First-principles data

formula; symmetry; theory; result; expt.
zircon-type terbium phosphate; -; MS2; "elastic stiffness constant C33 372 GPa; elastic stiffness constant C44 70.1 GPa; elastic stiffness constant C66 16.5 GPa"; -
D022 VPt3; I4/mmm; HSE06+D3; "lattice constant a 3.821 angstrom; length of lattice vector c 7.765 angstrom"; a = 3.861, c = 7.824 Å (diffraction)
filled skutterudite CeFe4P12; Im-3; PBE0; lattice constant a 7.724 angstrom; a = 7.791 Å (single crystal, 300 K, synchrotron X-ray azimuthal scan)
CsAg5Te3; P42/mnm; PBEsol; E_f -0.27 eV per atom; -